First-principles data

crystal  symmetry  system  theory  remark  computed smallest valence-to-conduction band gap at the same k-point [eV]  experiment
Al<sub>4</sub>TeSe<sub>2</sub>S  P3m1  -  HSE06@PBE  -  1.948  -
TiSi3O8  R3m  +3.38% shear strain between [0001] and [1-100]  GGA-PBE  -  4.384  -
CaZnO<sub>2</sub> (calcium zinc oxide)  P3m1  -3% biaxial strain in the (11-20) plane  LDA  -  1.596  -
Rb2ZrCl6  Fm-3m  on the lattice of Cs2ZrCl6  GGA-PBEsol  -  3.647  -
SiPSe3  P21/c  -  vdW-DF2  doubtful: it relaxed to a cell whose proportions differ from the given one's by over 8%  1.246  -
In<sub>6</sub>P<sub>5</sub>As  Pm  -  HSE  -  1.296  -
ZnPbSSe  P3m1  -  LAK  -  1.751  -
1T-hafnium disulfide  -  -  LDA  -  1.644  -
Ge2Bi2Te5  R3m  -0.5% biaxial strain in the (0001) plane  rev-vdW-DF2  -  0.360  -
LaScAl<sub>2</sub>O<sub>6</sub> (lanthanum scandium aluminum oxide)  P4/mmm  on the lattice of LaYAl2O6  GGA-PBE  -  2.429  -
MgGeC<sub>2</sub>N<sub>4</sub>  C2/m  on the lattice of MgSnC2N4  HSE06@PBE  -  2.407  -
Li2N2S3O3  C2  +1% uniaxial strain along [100]  r2SCAN0+D4  -  2.735  -
Sr3PbF8  Cmmm  on the lattice of Ca3PbF8  GGA-PBE  -  5.307  -
tungsten disulfide  P6<sub>3</sub>/mmc  -2.4% uniaxial strain along [11-20]  GGA-PBE  -  1.972  unstrained WS2 (P63/mmc): smallest direct gap = 2.0 eV (300 K, A exciton transition energy, exciton binding not added)
chalcopyrite zinc germanium arsenide  -  -1.5% biaxial strain in the (110) plane, other dimensions held  HSE06@PBE  -  1.105  unstrained ZnGeAs2 (chalcopyrite, I-42d): band gap = 1.15 eV (300 K)
CoLiOSe  R3m  at 6 GPa  PBE+U  -  1.822  -
Cu<sub>2</sub>InGaO<sub>4</sub> (copper indium gallium oxide)  P-3m1  -  HSE06+D3(BJ)  -  3.015  -
scandium nitride  P6<sub>3</sub>mc  on the lattice of GaN  PBE0  -  5.110  unstrained ScN (rock-salt, Fm-3m): smallest direct gap = 2.1 eV
CdSbInS<sub>4</sub>  I-4  -  HSE06@PBE  -  1.970  -
Cd<sub>2</sub>ZnTe<sub>3</sub> (cadmium zinc telluride)  Imm2  -2% biaxial strain in the (010) plane  GGA-PBEsol  -  0.726  -
yttrium tantalate  P-4m2  -  HSE06+D3(BJ)-ATM  -  4.349  YTaO4 (C2/c): optical gap = 5.0 eV (single crystal, absorption edge from Tauc plots of polarized transmittance)
CaCd<sub>2</sub>P<sub>2</sub> (calcium cadmium phosphide)  P-3m1  -  r²SCAN  -  1.288  band gap = 1.58 eV (powder, photoluminescence)
ordered Al<sub>0.25</sub>Ga<sub>0.75</sub>As  Cm  -  HSE06@PBE  -  1.522  Al0.25Ga0.75As (alloy, F-43m): band gap = 1.81 eV (film, 300 K, direct, reflectivity)
NbScN<sub>2</sub>O  Cmmm  +1% uniaxial strain along [010]  HSEsol  -  2.666  -
rock-salt barium sulfide  Fm-3m  -  PBEsol0  -  4.080  smallest direct gap = 3.94 eV (NaCl type, single crystal, 2 K, direct gap at X point)
zinc-blende ZnS  -  -  GW (G0W0@LDA)  -  3.188  band gap = 3.68 eV (cubic, 298 K)
oldhamite (calcium sulfide)  -  at 1 GPa  r²SCAN  -  3.611  CaS (Fm-3m) at ambient pressure: smallest direct gap = 5.3 eV
silicon carbide  P6<sub>3</sub>/mmc  -  LDA (VWN)  -  0.916  SiC (3C, F-43m): smallest direct gap = 6.0 eV (298 K)
Ta2O5  Pmm2  -  HSE06@PBE  -  4.454  Ta2O5 (Amm2): band gap = 4.0 eV (powder, diffuse reflectance)
ordered Mo<sub>0.75</sub>W<sub>0.25</sub>S<sub>2</sub>  -  atomically thin sheet, +1.6% biaxial strain in its plane  LDA  -  1.677  -
Ga<sub>8</sub>Te<sub>3</sub>Se<sub>3</sub>S<sub>2</sub>  Pm  -  HSE06@PBE  -  1.144  -
Y<sub>2</sub>InGaN<sub>4</sub> (yttrium indium gallium nitride)  R3m  -  HSE  -  2.269  -